PbTa2O6 (space group C2/m)
functional: GGA-PBEsol
bulk modulus: 99 GPa

CN2Nb2V (space group I4/mmm, tetragonal)
functional: MACE-MPA-0 (machine-learned potential)
bulk modulus: 293 GPa

KNa2O3PS (space group Cm, monoclinic)
functional: GGA-PBEsol
bulk modulus: 36 GPa

HgTe3Zn2 (space group C2221, orthorhombic)
functional: GGA-PBEsol
bulk modulus: 47 GPa

PtS7SeSn3 (space group R3m, rhombohedral)
functional: PET-OMat-S (machine-learned potential)
bulk modulus: 40 GPa

osmium disilicide (OsSi2) (space group P4/mmm, tetragonal)
functional: LDA
bulk modulus: 209 GPa

barium selenide (BaSe) (space group P63/mmc, hexagonal)
functional: GGA-PBEsol
bulk modulus: 39 GPa
experiment: BaSe (Fm-3m): bulk modulus = 39.6 GPa (298 K, isothermal)

BaP2Ti (space group R-3m, rhombohedral)
functional: PET-OMat-S (machine-learned potential)
bulk modulus: 69 GPa

Cd3Ni2 (space group P-3m1, trigonal)
functional: GGA-PBEsol
bulk modulus: 102 GPa

Ge2Sc2Se5 (space group R3m, rhombohedral)
functional: r²SCAN+rVV10
bulk modulus: 32 GPa

GaGeMo6 (space group Pm-3, cubic)
functional: GGA-PBEsol
bulk modulus: 254 GPa

AlGa2P2Sb (space group I-4m2, tetragonal)
functional: GGA-PBEsol
bulk modulus: 72 GPa

AlCa2In3O8 (space group Pm, monoclinic)
functional: GGA-PBEsol
bulk modulus: 123 GPa

MoTaW2 (space group F-43m, cubic)
functional: PET-OMAD-S (machine-learned potential)
bulk modulus: 260 GPa

NbSb2Si2Zr (space group P4mm, tetragonal)
functional: HSE
bulk modulus: 133 GPa

Ba2Br6CsTl (space group R3, rhombohedral)
functional: GGA-PBEsol
bulk modulus: 15 GPa

Al5Rh4Ru (space group P4/mmm, tetragonal)
functional: SevenNet-0 (machine-learned potential)
bulk modulus: 203 GPa

RhSiZr (space group Pnma, orthorhombic)
functional: GGA-PBEsol
bulk modulus: 195 GPa

Al2Ga2In3P7 (space group R3m, rhombohedral)
functional: GGA-PBEsol
bulk modulus: 76 GPa

O6Sc3V (space group R3, rhombohedral)
functional: MACE-MPA-0 (machine-learned potential)
bulk modulus: 171 GPa

Rb2NaAlF6 (space group P-3m1)
functional: GGA-PBEsol
bulk modulus: 15 GPa

rock-salt strontium selenide
functional: PET-OMAD-S (machine-learned potential)
bulk modulus: 40 GPa
experiment: bulk modulus = 45.2 GPa (powder)

MoTa6Ti3W2 (space group Immm, orthorhombic)
functional: EAM (force field)
bulk modulus: 184 GPa

MgSe3Te2Zn4 (space group Cm, monoclinic)
functional: PET-OMAD-S (machine-learned potential)
bulk modulus: 52 GPa

KSeO2Cl (space group P21/m)
functional: GGA-PBEsol
bulk modulus: 11 GPa

CaCdF4 (space group Pmmn, orthorhombic), superlattice, 2/2 stacking
functional: PET-MAD-S 1.6 (machine-learned potential)
bulk modulus: 97 GPa

HfLiPtTl (space group F-43m, cubic)
functional: PET-OMAD-S (machine-learned potential)
bulk modulus: 133 GPa

Cu3Ni3Sn2 (space group Fmmm)
functional: HSE
bulk modulus: 146 GPa

AlY2Zn (space group P4/mmm, tetragonal)
functional: HSE12s
bulk modulus: 63 GPa

Cs3F6Sb (space group R3, rhombohedral)
functional: GGA-PBEsol
bulk modulus: 20 GPa

Au3PS4 (space group P-43m, cubic)
functional: PET-OMAD-S (machine-learned potential)
bulk modulus: 81 GPa

MgCu5 (space group P-62m)
functional: EAM (force field)
bulk modulus: 104 GPa